Simulation summary

In experiments on Sb (P63/mmc), the volume is 25.11 Å³/atom (diffraction).
Q: What does GGA-PBEsol give for antimony (space group No. 194)?
A: The average volume per atom is 26 Å^3/atom.

Q: What does GGA-PBE give for Mn2PI (space group Cm) (-3% uniaxial strain along [100], other dimensions held) (remark: doubtful)?
A: The effective mass of electrons is 0.55 m₀.

Task: estimate the PET-MAD-S 1.6+D3(BJ) (machine-learned potential) result for BiSbSeTe2 (space group No. 8) ((001) plane strained biaxially by -2%).
Answer: strain energy 3.677 meV atom⁻¹ and average in-plane stress (tensile positive) -0.942 GPa

Q: What does MACE-MPA-0 (machine-learned potential) give for BaMgHfZrO6 (space group No. 82) (remark: without LO-TO splitting)?
A: The highest Γ-point phonon frequency is 768 cm^-1.

Task: estimate the PET-MAD-S 1.6 (machine-learned potential) result for Ni3Cu3Sn2 (space group No. 6) (uniaxially strained by -2% along [100]).
Answer: average volume per atom 13 Å^3/atom

Task: estimate the r²SCAN result for HfRhGe (space group No. 189) ((0001) plane strained biaxially by -1%).
Answer: electronic DOS in a window of about ±0.2 eV centered on the Fermi energy 0.528 states/eV per atom and average in-plane stress (tensile positive) -2.522 GPa

Q: What does GGA-PBEsol give for CuAl7 (space group No. 12) (P = 1.5 GPa)?
A: The first-shell Cu bond distance (max.) is 2.794 angstrom and the change in cell volume is -1.596 %.

Task: estimate the r²SCAN+D3(BJ) result for GaAlPSb (space group No. 25).
Answer: wavenumber of the lowest-lying optical phonon at the Brillouin zone centre (negative if imaginary) 82.45 cm^-1

Task: estimate the GGA-PBE result for Sn2SeTe (space group No. 166) (uniaxially strained by +4.5% along [1-100]).
Answer: average volume per atom 31 Å^3/atom

Task: estimate the GGA-PBEsol result for δ′-dititanium nitride (+2% biaxial (100) strain at constant perpendicular cell length).
Answer: average nearest-neighbour interatomic distance 2.050 angstrom, shortest bond length from Ti to its first coordination sphere 2.049 angstrom and first-shell Ti bond distance (max.) 2.104 angstrom

Q: What does SevenNet-0 (machine-learned potential) give for Ga2PAs (space group No. 156)?
A: The average volume per atom is 22 Å^3/atom.

Q: What does r²SCAN give for Ga5P2As2Sb (space group No. 44)?
A: The average volume per atom is 23 Å^3/atom.

Task: estimate the r²SCAN+SOC result for Ga3AlSb4 (space group No. 156) (remark: doubtful: it includes the strain energy of another functional's geometry).
Answer: heat of formation -0.2 eV atom⁻¹

Q: What does PW91 give for bcc tin (space group No. 229) (P = 0.5 GPa)?
A: The D(EF) is 0.602 states/eV per atom and the Fermi-surface average of vF is 14.49 10⁵ m/s.

Task: estimate the GGA-PBEsol result for CrAuO2 (space group R-3m) (at 10 GPa) (remark: doubtful).
Answer: largest single-site spin moment (m_max) 2.319 μ_B

Task: estimate the PBE+D3(BJ) result for InGa3Te4 (space group No. 156) (remark: doubtful: the gap is so narrow that the bands may be inverted).
Answer: effective mass of electrons 0.35 m₀